With PET-OMat-S (machine-learned potential), we obtain for CsHAs₂MoO₉ (P2₁/c) a Hill-averaged shear modulus GH of 12.48 GPa, a polycrystalline Young's modulus (Hill) of 30.65 GPa, a νH of 0.228, a longitudinal sound speed in the polycrystalline material of 3.192 km/s, an isotropic aggregate VS of 1.895 km/s and a ΘD (elastic) of 239.0 K.
Calculations on Rb2SnCl4I2 (I4/mmm) with GW (G0W0 from r2SCAN) yield a calculated bandgap of 3.66 eV.
With DFT-PBEsol, we obtain for Ni4Rh5Cu (P4/mmm) a formation energy of 0.07 eV per atom.
With PET-OMAD-S (machine-learned potential), we obtain for TaZr₅Si₄ (P4/m) a Hill-averaged shear modulus GH of 77.51 GPa, a polycrystalline Young's modulus (Hill) of 194.3 GPa, an elastic tensor component C11 of 245.2 GPa, an elastic tensor component C12 of 80.17 GPa, an elastic tensor component C13 of 91.05 GPa and an elastic tensor component C33 of 177.8 GPa.
With GW (G0W0 from HSE06), we obtain for CdRb₄As₂ (R3̄m) a calculated bandgap of 1.61 eV.
With MACE-MPA-0 (machine-learned potential), we obtain for InPS₂ (R3̄m) a softest optical mode frequency at q = 0 (negative if unstable) of -231.0 1/cm.
Calculations on Ni5AgSn2 (R3m) (at 2 GPa) with DFT-r2SCAN yield a lattice parameter along the a axis of 4.229 Å, a unit-cell parameter c of 20.88 Å, a ρ_calc of 9.841 g/cm3, an average nearest-neighbor distance of 2.516 Å and a mean distance between the silver site and the 8 closest atoms of 2.664 Å.
With DFT-PBEsol, we obtain for K2Cu2STe (Amm2) an electron effective mass of 0.33 m_0.
With DFT-r2SCAN, we obtain for Cs₂TeO₂F₄ (I4/mmm) a calculated bandgap of 3.96 eV.
Calculations on NiCaSi₂ (Cmcm) with HISS yield a softest optical mode frequency at q = 0 (negative if unstable) of 119.0 1/cm.
With DFT-PBEsol, we obtain for FeCr₃Hf₂ (R3̄m) a formation energy of -0.16 eV per atom.
With DFT-PBEsol, we obtain for MoBi₂O₆ (Aea2) a volume of 13.8 Å^3/atom. In the lab, MoBi2O6 (Pca21) shows a volume of 13.64 Å³/atom (diffraction).
With PET-MAD-S 1.6 (machine-learned potential), we obtain for CsTaCl6 (R-3) (remark: without LO-TO splitting) an ω_max(Γ) of 375 1/cm.
Calculations on cotunnite HfO₂ (Pnma) (+1% uniaxial strain along [010]) with optB88-vdW yield a calculated bandgap of 3.55 eV. Measurements on unstrained HfO2 (phase not stated) find a band gap of 5.5 eV (approximate).
With DFT-r2SCAN, we obtain for In6MoO12 (R-3) (remark: doubtful) an electron effective mass of 2.45 m_0.
With DFT-PBEsol, we obtain for MgPb₂GeS₄ (Pmm2) a formation energy of -0.66 eV per atom.
Calculations on Cd₂Hg₂S₂TeSe (P1) with Stillinger-Weber (force field) yield an isotropic aggregate VS of 1.907 km/s and a ΘD (elastic) of 209.7 K.
Calculations on Pt₂TiS₂Se₄ (P3m1) (at 1.5 GPa) with HSE06+D3(BJ) yield a volume of 18.7 Å^3/atom.
Calculations on Ga₂Na₂SeTe₃ (Fmm2) (+2.4% biaxial strain in the (010) plane) with SevenNet-l3i5 (machine-learned potential) yield an E_strain of 4.882 meV atom⁻¹ and a half-trace of the in-plane stress tensor (compression negative) of 1.109 GPa.
Calculations on CoSr₂Ge (R3m) with DFT-r2SCAN (remark: doubtful: differences from other cells or methods may come from unequal k-meshes, smearings or other settings) yield a Hill-averaged shear modulus GH of 9.50 GPa, a polycrystalline Young's modulus (Hill) of 25.56 GPa, an elastic tensor component C11 of 63.15 GPa, an elastic tensor component C12 of 30.86 GPa, an elastic tensor component C13 of 7.63 GPa and an elastic tensor component C33 of 42.31 GPa.
With DFT-r2SCAN, we obtain for GaAlNi₄Ti₂ (P4/mmm) (remark: without LO-TO splitting) an ω_max(Γ) of 346 1/cm.
Calculations on Ti6C3N2 (C2/m) (-1% biaxial strain in the (010) plane) with DFT-HSE06 yield a calculated bandgap of 0.00 eV.
Calculations on Cu₃MnTe₂Se₂ (Cmm2) with DFT (LDA) yield a total magnetic moment per atom of 0.26 μ_B/atom.
With DFT-PBEsol, we obtain for CdBe2S2Se (R3m) an elastic tensor component C13 of 42.19 GPa, an elastic tensor component C33 of 181.5 GPa, an elastic tensor component C44 of 28.05 GPa, a νH of 0.293, a longitudinal sound speed in the polycrystalline material of 5.339 km/s and an isotropic aggregate VS of 2.890 km/s.